DFT results

1. Si5GeN8 [Pm], +0.75% biaxial strain in the (001) plane: DFT-PBE volume 11 Å³/atom
2. ordered Sn₀.₄₃₇₅Si₀.₅₆₂₅ [No. 160]: SevenNet-l3i5 (machine-learned potential) volume 27 Å³/atom
3. Ge1 Ti1 [No. 216]: RPBE volume 26 Å³/atom
4. PdCuAl2 [P-3m1]: DFT-PBE volume 16 Å³/atom
5. TiNiGe [Pnma], at 3 GPa: DFT-r2SCAN volume 13 Å³/atom
6. Ag1 Au2 N1 [No. 123]: SevenNet-0 (machine-learned potential) volume 20 Å³/atom
7. 19H-silicon carbide [No. 156], (0001) biaxial strain, ε = -1.5%: Tersoff (force field) volume 10 Å³/atom; vs expt.: unstrained SiC (P3m1): volume = 10.34 Å³/atom (diffraction)
8. Fe2O3 [R-3c], -3% biaxial strain in the (0001) plane: DFT-PBEsol volume 8 Å³/atom; vs expt.: unstrained Fe2O3 (R-3c): volume = 10.06 Å³/atom (diffraction)
9. ordered Sr₀.₅Ca₀.₅Zr₀.₅Ti₀.₅O₃ [No. 82]: DFT-r2SCAN volume 13 Å³/atom
10. Hf1 Mo1 N2 [No. 187], (11-20) biaxial strain, ε = +0.5%: DFT-PBEsol volume 11 Å³/atom
11. Cd1 Hg2 Te3 [No. 44], (001) biaxial strain, ε = +2.4%: DFT (LDA) volume 34 Å³/atom
12. ScAl2B2N5 [R3m]: DFT-PBEsol volume 9 Å³/atom
13. AlGaPAs [Pmc21], at 2 GPa: DFT-PBEsol volume 21 Å³/atom
14. Ag3 Ba2 La1 O7 [No. 47]: vdW-DF2 volume 18 Å³/atom
15. wurtzite InN [P63mc], +1% biaxial strain in the (0001) plane: PBE+D3 volume 16 Å³/atom; vs expt.: unstrained InN (P63mc): volume = 15.39 Å³/atom (diffraction)
16. C1 Ge7 [No. 12]: DFT-PBEsol volume 20 Å³/atom
17. Eu1 N2 Sn1 [No. 156], (10-10) biaxial strain, ε = -1%: DFT-PBE volume 18 Å³/atom
18. Ba1 Ce1 Na1 O6 Sb1 [No. 216], -0.5% [111] uniaxial strain: DFT-PBEsol volume 15 Å³/atom
19. Al4 Cu15 [No. 123]: EAM (force field) volume 12 Å³/atom
20. beta-cobalt: DFT-PBE (remark: doubtful) volume 10 Å³/atom; vs expt.: volume = 11.13 Å³/atom (291 K, diffraction)
21. Co3 Cu2 Ni1 [No. 8], -2% [010] uniaxial strain: EAM (force field) volume 11 Å³/atom
22. CdSeO₃ (cadmium selenite) [No. 62], (010) biaxial strain, ε = +0.8%: DFT-PBEsol volume 14 Å³/atom; vs expt.: unstrained CdSeO3 (Pnma): volume = 13.43 Å³/atom (298 K, diffraction)
23. InGaO3 [Cm]: PET-OMAD-S (machine-learned potential) volume 12 Å³/atom; vs expt.: InGaO3 (P63/mmc): volume = 11.42 Å³/atom (diffraction)
24. BaIn2Al2 [Imm2]: DFT-PBEsol volume 26 Å³/atom
25. α-cristobalite silicon dioxide [No. 92]: DFT-PBEsol (remark: doubtful) volume 15 Å³/atom; vs expt.: volume = 14.27 Å³/atom (diffraction)
26. Al3 N8 Ti5 [No. 12]: PET-OMat-S (machine-learned potential) volume 9 Å³/atom
27. Fe3 Mn1 [No. 187]: DFT (LDA) volume 10 Å³/atom
28. B5 Co5 Mn2 Ta3 [No. 59]: DFT-PBE volume 10 Å³/atom
29. Ga6 Gd1 Na1 [No. 123], (110) biaxial strain, ε = -3%: DFT-PBE volume 19 Å³/atom
30. CaBi3 [Pm-3m]: DFT (LDA) volume 29 Å³/atom
31. B2 CuZr, (111) biaxial strain, ε = +2%: DFT-PBEsol volume 17 Å³/atom
32. ordered SnS₁.₅Se₀.₅ [No. 156]: PET-MAD-S 1.6+D3(BJ) (machine-learned potential) volume 24 Å³/atom